DFT results

crystal; symmetry; system; functional; remark; result; expt.
(0001)-oriented Bi2SnSe4 surface; R-3m, no. 166; -; HSE06, as a correction to r2SCAN+rVV10; -; "HSE06 ionisation potential (IP) 5.55 eV; electron affinity χ calculated with HSE06 4.98 eV"; -
NiWO4; P2/c; (010) surface; HSE06, as a correction to r2SCAN+rVV10; -; "HSE06 ionisation potential (IP) 7.45 eV; electron affinity χ of the lowest-energy surface calculated with HSE06 3.53 eV"; -
(100)-oriented sulvanite copper niobium sulfide surface; P-43m, no. 215; -; HSE06, as a correction to r2SCAN+rVV10; -; "HSE06 ionisation potential (IP) 5.29 eV; electron affinity χ of the lowest-energy surface calculated with HSE06 2.65 eV"; -
(010)-oriented huebnerite manganese tungstate surface; -; -; HSE06, as a correction to r2SCAN+rVV10; -; "HSE06 ionisation potential (IP) 6.26 eV; electron affinity χ of the lowest-energy surface calculated with HSE06 3.18 eV"; -
(11-4)-oriented HgGa4As4S surface; Cm, no. 8; -; HSE06, as a correction to r2SCAN+rVV10; -; "HSE06 ionisation potential (IP) 5.42 eV; electron affinity χ of the lowest-energy surface calculated with HSE06 4.09 eV"; -
(001)-oriented RbCuZrTe3 surface; P2_1/m, no. 11; -; HSE06, as a correction to r2SCAN+rVV10; about 2.5 eV less on a face of like energy; "HSE06 ionisation potential (IP) 4.96 eV; electron affinity χ calculated with HSE06 4.46 eV"; -
(010)-oriented Tb2TeS2 surface; Immm, no. 71; atoms: as cut; HSE06, as a correction to r2SCAN+rVV10; 4f levels left out; "HSE06 ionisation potential (IP) 5.09 eV; electron affinity χ calculated with HSE06 2.60 eV"; -
(110)-oriented zinc-blende ZnS surface; F-43m, no. 216; -; HSE06, as a correction to r2SCAN+rVV10; -; "HSE06 ionisation potential (IP) 6.75 eV; electron affinity χ of the lowest-energy surface calculated with HSE06 3.29 eV"; ionisation energy = 7.5 eV ((110) face, photoemission), electron affinity = 3.8 eV ((110) face, photoemission ionisation energy minus band gap)
(010)-oriented orthorhombic beryllium silicon nitride surface; -; atoms: as cut; HSE06, as a correction to r2SCAN+rVV10; -; "HSE06 ionisation potential (IP) 6.89 eV; electron affinity χ calculated with HSE06 0.40 eV"; -
(001)-oriented TeSe2O6 surface; P2_1/c, no. 14; -; HSE06, as a correction to r2SCAN+rVV10; the crystal distorts in a learned potential; "HSE06 ionisation potential (IP) 6.33 eV; electron affinity χ calculated with HSE06 3.58 eV"; -
(0001)-oriented DyH2I surface; R-3m, no. 166; -; HSE06, as a correction to r2SCAN+rVV10; 4f levels left out; "HSE06 ionisation potential (IP) 5.33 eV; electron affinity χ of the lowest-energy surface calculated with HSE06 3.07 eV"; -
(110)-oriented cadmium telluride surface; -; -; HSE06, as a correction to r2SCAN+rVV10; -; "HSE06 ionisation potential (IP) 5.74 eV; electron affinity χ calculated with HSE06 4.16 eV"; "ionisation energy = 5.8 eV ((110) face); CdTe (cubic, F-43m): electron affinity = 4.28 eV"
(11-1)-oriented ZrSnO4 surface; P2/c, no. 13; -; HSE06, as a correction to r2SCAN+rVV10; about 0.5 eV less on a face of like energy; "HSE06 ionisation potential (IP) 8.52 eV; electron affinity χ of the lowest-energy surface calculated with HSE06 3.24 eV"; -
(010)-oriented NaScTiO4 surface; Pmc2_1, no. 26; -; HSE06, as a correction to r2SCAN+rVV10; the crystal distorts in a learned potential; "HSE06 ionisation potential (IP) 7.75 eV; electron affinity χ calculated with HSE06 3.48 eV"; -
Zn3V2O8; Cmce; (130) surface; HSE06, as a correction to r2SCAN+rVV10; about 0.3 eV less on a face of like energy; "HSE06 ionisation potential (IP) 9.13 eV; electron affinity χ calculated with HSE06 4.81 eV"; -
(010)-oriented silver thioarsenate surface; Pmn2_1, no. 31; atoms: as cut; HSE06, as a correction to r2SCAN+rVV10; -; "HSE06 ionisation potential (IP) 5.90 eV; electron affinity χ calculated with HSE06 4.19 eV"; -